formula & space group & case & measured & theory & result \\
\hline
Sc$_4$SbTe$_4$ & C2/m, No. 12 & -3% uniaxial strain along [001] & - & N12 & density of states within about 0.2 eV of the Fermi level 0.320 states/eV per atom; energy relative to the unstrained cell 4.678 meV/atom; uniaxial stress, positive in tension -1.867 GPa \\
Zr$_2$MnCo$_6$Sn$_3$ & Immm, No. 71 & - & - & PBEsol+DMFT & largest lasting moment of a d shell in the paramagnet 3.677 μB; largest instantaneous moment of a d shell 3.808 μB \\
Y$_2$Se$_2$S & P$\bar{1}$, No. 2 & - & - & r2SCAN & computed band gap 1.70 eV \\
Nb$_3$MoAl$_2$C$_2$ & P3m1, No. 156 & - & - & PBEsol & bulk modulus 187 GPa \\
Cu$_2$ZnPd & Fm$\bar{3}$m, No. 225 & - & - & PBEsol & formation energy -0.17 eV per atom \\
wurtzite GaAs & P63mc & +3% biaxial strain in the (11-20) plane & - & PET-OMAD-S+D3(BJ) (machine-learned potential) & energy relative to the unstrained cell 17.38 meV/atom; mean in-plane stress, positive in tension 4.069 GPa \\
ordered Ga$_{0.5}$Al$_{0.5}$N & Pmmn, No. 59 & - & - & WC & volume 8.9 Å³ per atom \\
ordered Ba$_{0.5}$Sr$_{0.5}$F$_2$ & P4/mmm, No. 123 & - & - & SevenNet-l3i5 (machine-learned potential) & volume 18.6 Å³ per atom \\
KIrTe$_2$ & P$\bar{3}$m1, No. 164 & - & - & r2SCAN & volume 28.2 Å³ per atom \\
Y$_2$Rh$_2$In & Immm, No. 71 & - & - & PET-OMat-S (machine-learned potential) & shear modulus (Hill average) 29.72 GPa; Young's modulus (Hill average) 80.96 GPa; Poisson's ratio (Hill average) 0.362; longitudinal speed of sound in a polycrystal 4.239 km/s; transverse speed of sound in a polycrystal 1.970 km/s; elastic Debye temperature 237.1 K \\
IrCuMg$_4$ & P4/mmm, No. 123 & - & - & PET-OMAD-S (machine-learned potential) & volume 20.0 Å³ per atom \\
niobium(II) oxide & Pm$\bar{3}$m, No. 221 & +1% uniaxial strain along [111], other dimensions held & unstrained NbO (Pm-3m): band gap 0 eV (a metal, no gap) & LAK & computed band gap 0.00 eV \\
ScBiO3 & R-3 & - & - & optB86b-vdW & computed band gap 2.38 eV \\
Sb$_4$Te$_4$Se$_3$S & P1, No. 1 & - & - & PBEsol & density 6.066 g/cm³; mean distance to the nearest neighbour 2.647 Å; lattice constant a 7.285 Å; lattice constant b 7.588 Å; lattice constant c 7.819 Å; mean distance from Se to its 3 nearest neighbours 2.794 Å \\
Lu$_2$BiAsO$_8$ & C2, No. 5 & - & - & PBEsol & shear modulus (Hill average) 42.82 GPa; Young's modulus (Hill average) 117.5 GPa; Poisson's ratio (Hill average) 0.372; longitudinal speed of sound in a polycrystal 4.890 km/s; transverse speed of sound in a polycrystal 2.205 km/s \\
BaRaCaWO$_6$ & F$\bar{4}$3m, No. 216 & - & - & PBEsol+D3(BJ) & bulk modulus 131 GPa \\